β-H2NiO2, initial space group P-3m1
functional: HSE06
calculated bandgap energy: 4.77 eV
experiment: band gap 3.5 eV (powder, UV-Vis diffuse reflectance edge)

tungsten trisulfide [#129], at 2 GPa
functional: PBE+D3(BJ)
mean atomic volume: 26.5 Å³/atom

Mo2ZrVSe8 [#164]
functional: HSEsol
maximum spin magnetic moment on a single atom: 1.370 μ_B

tiemannite (mercury selenide), (111) in-plane biaxial strain of +2.4%
functional: r2SCAN+rVV10
strain energy per atom: 8.150 meV atom⁻¹
average in-plane stress (tensile positive): 1.906 GPa

2H-lead iodide, (0001) in-plane biaxial strain of -2.25%
functional: PBE+D3(BJ)
lowest optical phonon frequency at Γ (imaginary shown as negative): 64.91 cm^-1
one-third of the trace of the high-frequency dielectric tensor: 6.367
long-wavelength refractive index n∞ averaged over polarisation directions: 2.523
experiment: unstrained PbI2 (2H, P-3m1): electronic permittivity 5.9 (along c); unstrained PbI2 (P-3m1): refractive index 2.7

thallium gallium telluride [#140]
functional: LDA
lowest optical phonon frequency at Γ (imaginary shown as negative): 24.13 cm^-1

GeSi7 [#38], at 1.5 GPa
functional: LAK
calculated Eg^dir: 1.219 eV

Ti2SiGe [#12], +2% biaxial strain parallel to (001), zero out-of-plane strain
functional: PET-MAD-S 1.6 (machine-learned potential)
remark: without LO-TO splitting
ω_max(Γ): 320 cm^-1

PbSiAs2 [#160]
functional: MACE-MPA-0+D3(BJ) (machine-learned potential)
lowest optical phonon frequency at Γ (imaginary shown as negative): -27.96 cm^-1

Cd2ZnS2Se [#156], (0001) in-plane biaxial strain of +1.5%
functional: Stillinger-Weber (force field)
mean atomic volume: 24.5 Å³/atom

PbHf3Se8 [#65], +0.75% [010] uniaxial strain
functional: PBEsol
unit-cell edge length a: 8.998 Å
unit cell dimension b: 9.157 Å
lattice constant c: 7.828 Å
D_calc: 7.076 g/cm³
average nearest-neighbor distance: 2.619 Å
minimum distance from Hf to its nearest neighbors: 2.566 Å

vanadium disulfide, nanosheet
functional: PBEsol
WF: 5.49 eV

Ru5Co2MnNi2 [P4/mmm]
functional: PBEsol
magnetization M: 0.62 μB/atom

BaPbHf2O6 [#25]
functional: PBE
remark: without LO-TO splitting
ω_max(Γ): 713 cm^-1

SnPtS4 [#74]
functional: HSE06@PBE
calculated bandgap energy: 1.58 eV

NbPtSe2Te2 [#10]
functional: PET-OMat-S (machine-learned potential)
remark: doubtful: it includes the strain energy of another functional's geometry
formation energy: -0.38 eV atom⁻¹